Ti₄TaCrC₄ in P3m1, no. 156 by r²SCAN (remark: doubtful) → V/N 12.2 Å^3/atom
simple cubic Si, +0.75% biaxial strain in the (001) plane by PET-MAD-S 1.6 (machine-learned potential) → V/N 15.9 Å^3/atom [measured: unstrained Si (Fd-3m): volume = 20.02 Å³/atom (300 K, diffraction)]
Rb₂TeSeS₄ in P1, no. 1, -2.4% uniaxial strain along [001] by PBEsol → V/N 30.1 Å^3/atom
Mn₂Fe₂Pd₃ in Imm2, no. 44, +6.75% shear strain between [100] and [010] by PBEsol (remark: doubtful) → average distance from each atom to its closest neighbor 2.472 Å, shortest bond length from Mn to its first coordination sphere 2.370 Å, longest Mn bond length in the first coordination shell 2.979 Å
Li₇Ni₂ in P3̄1m, no. 162 by LDA → bulk modulus B_0 39 GPa
BaIn₂O₄ in R3̄m, no. 166 by vdW-DF2 → heat of formation -2.06 eV/atom
Sr₃Zn₄Si₂ in C2/m, no. 12, +0.75% biaxial strain in the (001) plane by r²SCAN → longest Sr bond length in the first coordination shell 3.462 Å, strain component in the direction normal to (001) -0.402 %
Ti3MoN4 in R-3m by MACE-MPA-0 (machine-learned potential) → elastic stiffness c44 168.6 GPa, Poisson's ratio (Hill) 0.289, longitudinal sound speed in the polycrystalline material 8.207 km s⁻¹, polycrystalline transverse sound velocity 4.468 km s⁻¹, Debye temperature from elastic wave velocities 694.2 K
GaAlPBi in Pmn2₁, no. 31 by GAM (remark: doubtful: it includes the strain energy of another functional's geometry) → heat of formation 0.26 eV/atom
LiTaRhTl in F4̄3m, no. 216 by r²SCAN → electron band mass 2.92 m_0
Ni2AlIn in Pmma, +1.2% shear strain between [010] and [100] by HSE06 → calculated band gap 0.00 eV
Sr₂PdH₄ in I4/mmm, no. 139 by vdW-DF-cx → calculated lowest direct band-gap energy E_dir 1.357 eV
La2In2Ge2O in I4/mmm by LDA+U → calculated band gap 0.00 eV
In₄Al₃P₅As₂ in R3m, no. 160 by r²SCAN → electron band mass 0.12 m_0
Sc₆Ru₄CuAu in I4/mmm, no. 139 by r²SCAN → near-Fermi-level density of states (DOS, window half-width ≈ 0.4 eV) 0.463 states/eV per atom
Cd₄STe₃ in P4̄3m, no. 215 by r2SCAN+D3(BJ) → V/N 31.8 Å^3/atom
scheelite-type YVO₄, at 3 GPa by PBEsol → V/N 11.4 Å^3/atom [measured: YVO4 (I41/amd) at ambient pressure: volume = 13.28 Å³/atom (diffraction)]
CaMgPd₂Si₂ in P3̄m1, no. 164, +1% uniaxial strain along [11-20], other dimensions held by PBEsol → near-Fermi-level density of states (DOS, window half-width ≈ 0.2 eV) 0.423 states/eV per atom, energy relative to the unstrained structure 1.114 meV per atom, stress along the uniaxial loading direction (positive for tension) 1.835 GPa
Sr₃WS₆ in C2/m, no. 12 by HSE06 → V/N 25.6 Å^3/atom
CuInHf₂O₆ in R3, no. 146 by MACE-MPA-0 (machine-learned potential) (remark: without LO-TO splitting) → ω_max(Γ) 615 cm-1
Sn3VSe3Te5 in P3m1 by rev-vdW-DF2 → V/N 27.5 Å^3/atom
GeSi₅C₆ in P4̄m2, no. 115, on the lattice of SnSi5C6 by r²SCAN → average distance from each atom to its closest neighbor 1.929 Å, mean bond length between the Ge site and its 4 nearest neighbours 1.990 Å
Nb₃W₆Mo₂ in C2/m, no. 12, on the lattice of V3W6Mo2 by HSE06 → near-Fermi-level density of states (DOS, window half-width ≈ 0.4 eV) 0.336 states/eV per atom
CuScSeTe in R3m, no. 160 by HSE06 → calculated lowest direct band-gap energy E_dir 1.673 eV
Pd₂NiSiGe₂ in P4̄m2, no. 115 by SG4 → V/N 14.4 Å^3/atom
Mg₂Al₆N in Fm3̄m, no. 225, on the lattice of Mg2Sc6N by HSE06 → Poisson's ratio (Hill) 0.412, longitudinal sound speed in the polycrystalline material 2.039 km s⁻¹, polycrystalline transverse sound velocity 0.788 km s⁻¹, Debye temperature from elastic wave velocities 96.11 K
Cs2OsCl2Br4 in I4/mmm by SevenNet-0 (machine-learned potential) → elastic stiffness c44 3.31 GPa, Poisson's ratio (Hill) 0.361, longitudinal sound speed in the polycrystalline material 1.565 km s⁻¹, polycrystalline transverse sound velocity 0.730 km s⁻¹, Debye temperature from elastic wave velocities 73.87 K
AlAgF₆ in R3̄, no. 148 by SevenNet-0 (machine-learned potential) → elastic stiffness c44 34.58 GPa, Poisson's ratio (Hill) 0.223, longitudinal sound speed in the polycrystalline material 3.950 km s⁻¹, polycrystalline transverse sound velocity 2.358 km s⁻¹, Debye temperature from elastic wave velocities 328.1 K
Hf₂Ti₂In₂AlGa in Pmm2, no. 25 by SevenNet-0 (machine-learned potential) → V/N 18.9 Å^3/atom
MnRuZnGa in F4̄3m, no. 216, spins up-up-down-down by WC → near-Fermi-level density of states (DOS, window half-width ≈ 0.4 eV) 0.733 states/eV per atom, largest local magnetic moment (spin contribution) 3.006 μ_B, relative total energy (ferromagnetic start = 0) 228.1 meV per Mn atom
Ga₂TaSbO₈ in Cmmm, no. 65, at 6 GPa by r²SCAN → bulk modulus B_0 254 GPa
U3Si2C2 in I4/mmm by HISS → near-Fermi-level density of states (DOS, window half-width ≈ 0.2 eV) 0.282 states/eV per atom, spin polarisation near the Fermi level 20.91 %, largest local magnetic moment (spin contribution) 1.792 μ_B